Computed values

1. ZnBi2O6 (P-31m), (11-20) surface, 10.9 Å film: DFT (PBEsol) electron affinity 7.15 eV
2. tetragonal VMn$_5$Ga$_4$ (P4/mmm): DFT (r2SCAN) (remark: doubtful: it includes the strain energy of another functional's geometry) formation enthalpy -0.11 eV per atom
3. InAuNiSn (C2/m), (010) surface, 4.1 Å film: SOGGA calculated E$_{gap}$ 0.00 eV
4. trigonal Zr$_6$CoAs$_2$ (P31m), Co$_{i}$[0], 27-atom supercell, elemental reference states: DFT (r2SCAN) formation enthalpy 1.58 eV
5. (100)-oriented tetragonal TaIrNiZn surface (I-4m2), thickness t = 3.9 Å: PBEsol+DMFT maximum PM-phase persistent d-shell moment 0.085 μ_B, max. instantaneous d moment 0.991 μ_B, quasi-particle mass in units of the bare band mass 1.203
6. (111)-oriented cubic Tl$_2$ReCl$_6$ surface (Fm-3m), thickness t = 5.6 Å: hybrid DFT (HSE06) (remark: not the ground state) calculated E$_{gap}$ 2.75 eV
7. hexagonal SrRh$_6$Ge$_3$Si (P-6m2), Sb$_{Si}$, 1/6 substitution: DFT (PBEsol) electronic density of states near the Fermi level (within about 0.4 eV) 0.410 states/eV per atom
8. cubic CuBC$_4$N$_4$ (P-43m), Ga$_{C}$, 1/16 substitution: HSE12 calculated HOMO-LUMO gap 2.880 eV, total spin magnetic moment of the cell 1 μ_B, maximum atom-resolved spin moment 0.428 μ_B
9. Ti2Rh (I4/mmm), Lu substituting for Ti, 1 in 18: SOGGA substitution energy 1.13 eV
10. (10-10)-oriented hexagonal Sc$_3$Cu$_3$SiGe$_2$ surface (P-62m), thickness t = 22.2 Å: DFT (r2SCAN) mean nearest-neighbour distance 2.574 Å, distance between the top and bottom atomic planes of the slab 21.34 Å, smallest interatomic separation 2.439 Å
11. wurtzite HgTe: DFT (PBEsol) modulus of rigidity (Hill average) 13.64 GPa, isotropic Young's modulus in the Voigt–Reuss–Hill (VRH) scheme 36.87 GPa, elastic modulus C$_{11}$ 60.77 GPa, elastic modulus C$_{12}$ 35.53 GPa, elastic modulus C$_{13}$ 27.07 GPa, elastic modulus C$_{33}$ 72.58 GPa; vs observed: HgTe (F-43m): shear modulus 14.7 GPa, Young's modulus 39.4 GPa (290 K, Hill average from single-crystal stiffnesses)
12. VPt3S3Se5 (Cm), sheet, 1 layer: GAM (remark: doubtful) electron affinity 4.96 eV
13. monoclinic Rb$_4$NiO$_4$ (C2/m), Va$_{Rb}$[0] (6-fold site), cell size N$_{atoms}$ = 36: MS1 electronic density of states near the Fermi level (within about 0.4 eV) 0.363 states/eV per atom, spin polarization around the Fermi energy -69.58 %, total spin magnetic moment of the cell 9 μ_B, maximum atom-resolved spin moment 1.045 μ_B
14. (11-20)-oriented trigonal CsHgBiF$_6$ surface (P312), thickness t = 12.5 Å: DFT-LDA (remark: doubtful: it includes the strain energy of another functional's geometry) surface formation energy 0.37 J m-2
15. HfNbAg, (100) thin film, t ≈ 8 Å, outermost Ag atoms replaced with Au: DFT (PBEsol) workfunction 3.86 eV
16. monoclinic NbMoGe$_4$ (C2/m), Cr$_{Mo}$, 1/6 substitution: DFT (r2SCAN) substitution energy 1.17 eV
17. monoclinic Ti$_5$O (C2/c), Va$_{Ti}$[0] (site 2 of 3), cell size N$_{atoms}$ = 36: SG4 electronic density of states near the Fermi level (within about 0.4 eV) 0.934 states/eV per atom
18. monoclinic In$_2$GaP$_2$As (Pm), Va$_{P}$[0] (site 4 of 4), 24-atom supercell, elemental reference states: WC (remark: doubtful: it includes the strain energy of another functional's geometry) formation enthalpy 2.44 eV
19. orthorhombic W$_6$PCl$_{17}$ (Imm2), Cl$_{i}$[0], 24-atom supercell, elemental reference states: rVV10 formation enthalpy 1.32 eV
20. tetragonal Ta$_2$Nb$_2$Ru (I4/mmm): SevenNet-l3i5 (machine-learned potential) formation enthalpy -0.21 eV per atom
21. Ra2TeH2 (I4/mmm): vdW-DF2 modulus of rigidity (Hill average) 14.43 GPa, isotropic Young's modulus in the Voigt–Reuss–Hill (VRH) scheme 36.80 GPa, elastic modulus C$_{11}$ 58.76 GPa, elastic modulus C$_{12}$ 11.17 GPa, elastic modulus C$_{13}$ 16.54 GPa, elastic modulus C$_{33}$ 41.49 GPa
22. orthorhombic SrYAgSSe$_2$ (Cmcm): DFT (r2SCAN) formation enthalpy -1.80 eV per atom
23. triclinic CaCu$_2$Sb$_2$O$_4$Se$_2$ (P-1): DFT-LDA electronic density of states near the Fermi level (within about 0.4 eV) 0.374 states/eV per atom
24. (010)-oriented monoclinic Pb$_6$Se$_5$ surface (C2/m), thickness t = 12.6 Å: DFT (r2SCAN) surface formation energy 0.30 J m-2
25. orthorhombic Ba$_2$PbF$_6$ (Immm): DFT (r2SCAN) hole conductivity effective mass (directional harmonic mean) 3.057 m_0, modulus of rigidity (Hill average) 24.94 GPa, isotropic Young's modulus in the Voigt–Reuss–Hill (VRH) scheme 66.55 GPa, Poisson's ratio (Voigt–Reuss–Hill average) 0.334, longitudinal wave velocity of the polycrystalline aggregate 4.147 km s⁻¹, v$_t$ (polycrystal) 2.069 km s⁻¹
26. trigonal Mg$_3$La$_3$Cu$_3$As$_5$P (P31m): DFT (PBEsol) hole conductivity effective mass (directional harmonic mean) 0.327 m_0, ΔE$_{mix}$ vs. P3m1 MgLaCuP$_2$ and P3m1 MgLaCuAs$_2$ 4.416 meV/atom
27. monoclinic ordered SnS$_{0.5}$Se$_{1.5}$ (Cm), ultrathin sheet, 2-layer-thick film: r²SCAN+D3(BJ) (remark: doubtful) electron affinity 5.19 eV
28. K3PtH5 (P4/mbm), Au substituting for Pt, 1 in 4: DFT (PBEsol) calculated maximum bandgap in the neighbourhood of the Fermi energy 2.448 eV, calculated HOMO-LUMO gap 0.030 eV
29. vacancy-ordered double perovskite Cs2HfBr6 (Fm-3m), (111) surface, 6.2 Å film: r²SCAN+rVV10+SOC surface formation energy 0.15 J m-2
30. Y2GeCl2 (R-3m), sheet, 2 layers: rVV10 cleavage energy 0.27 J m-2
31. hexagonal Y$_3$InN$_2$ (P6$_3$/mmc), Hf$_{Y}$ (6-fold site), 1/18 substitution: hybrid DFT (HSE06) (remark: doubtful) electronic density of states near the Fermi level (within about 0.4 eV) 0.287 states/eV per atom
32. (001)-oriented monoclinic Ba$_4$PdAu surface (C2/c), thickness t = 9.5 Å: DFT (PBEsol) surface formation energy 0.36 J m-2